First-principles data

Crystal	Space group	System	observed	Functional	Remark	V/N [Å³ per atom]
rhombohedral Cu$_{3}$TaS$_{3}$Te	#160	uniaxial [1$\bar{1}$00] strain of -1%	-	r²SCAN	-	21.9
Ta3NbO5	Cm	-	-	GGA-PBEsol	-	11.5
trigonal Ni$_{2}$Ag$_{4}$Cu$_{3}$Sn$_{3}$	#156	-	-	GGA-PBEsol	-	15.6
tetragonal EuCuSBr	#129	-	-	GGA-PBEsol	-	21.1
rhombohedral AlGa$_{3}$P$_{2}$As$_{2}$	#160	-	-	r²SCAN	-	21.5
tetragonal InFeIr$_{2}$	#123	ordering with P4/mmm symmetry, 67% of pairs unlike	-	GGA-PBEsol	-	14.9
tetragonal Hf$_{4}$MnPd$_{3}$	#123	-	-	GGA-PBEsol	-	17.0
trigonal PdNi$_{4}$Cu$_{4}$In$_{3}$	#156	pressurized to 6 GPa	-	HSE06	-	13.2
tetragonal MgAg$_{5}$Al$_{4}$	#123	-	-	r²SCAN	doubtful: it relaxed to a cell whose proportions differ from the given one's by over 8%	16.5
tetragonal Sc$_{5}$Ru$_{4}$In	#123	-	-	HSE06	-	17.5
tetragonal NaHg$_{2}$GaS$_{4}$	#121	(001) biaxial strain, ε = +1.5%	-	GGA-PBEsol	-	24.2
rhombohedral CaP$_{2}$GeO$_{6}$	#148	-	-	HSE06	doubtful: the cell's symmetry or starting geometry may have kept it from a lower structure	14.0
monoclinic AgSnBi$_{2}$Te$_{4}$	#10	pressurized to 8 GPa	-	r²SCAN	-	27.6
rhombohedral Al$_{2}$SiSe	#166	-	-	GGA-PBEsol	-	18.2
rhombohedral Pt$_{2}$AuSn$_{4}$	#166	-	-	OFR2	-	21.7
tetragonal Rh$_{4}$CoPtAl$_{6}$	#123	-	-	PET-OMat-S (machine-learned potential)	-	13.4
trigonal ordered YAs$_{0.5}$Sb$_{0.5}$	#156	pressurized to 1.5 GPa	-	r²SCAN	-	27.1
CuAgC4N6	Amm2	-	-	r²SCAN+rVV10	-	12.9
cubic ZrMo$_{2}$Mn	#216	-	-	r²SCAN	-	15.7
hexagonal Ga$_{2}$GeN	#194	pressurized to 9 GPa	-	PET-OMat-S (machine-learned potential)	-	13.5
HgRuBa$_2$N	P4/mmm, #123	-	-	GAM	-	27.8
triclinic C$_{18}$H$_{12}$N$_{6}$NiS$_{4}$	#2	-	volume = 12.39 Å³/atom (15 K, diffraction)	rVV10	-	12.3
rhombohedral Cd$_{5}$Zn$_{2}$Se$_{7}$	#160	-	-	PET-MAD-S 1.6 (machine-learned potential)	-	27.0
tetragonal SrCu$_{2}$Ga$_{2}$	#129	-	-	r²SCAN	-	18.8
rhombohedral LiIr$_{2}$CuO$_{6}$	#146	-	-	GGA-PBEsol	-	10.0
rhombohedral YZr$_{2}$Rh$_{4}$Zn	#166	-	-	PET-MAD-S 1.6 (machine-learned potential)	-	17.1
monoclinic NiAg$_{2}$CuO$_{4}$	#10	(001) biaxial strain, ε = +0.5%	-	r²SCAN	-	11.6
monoclinic NiGe	#12	(001) biaxial strain, ε = +0.5%	unstrained NiGe (Pnma): volume = 13.40 Å³/atom (diffraction)	MACE-MPA-0 (machine-learned potential)	-	13.7
orthorhombic HfO$_{3}$	#63	(010) biaxial strain, ε = -0.5%	-	r²SCAN+D3(BJ)	-	11.5
rhombohedral Al$_{7}$As$_{3}$Bi$_{4}$	#160	-	-	r²SCAN	-	27.9
KRbSn2O3	R-3m	-	-	r²SCAN	-	22.3
tetragonal AgAl$_{2}$S$_{4}$	#111	(001) biaxial strain, ε = +1%	-	GGA-PBEsol	-	21.5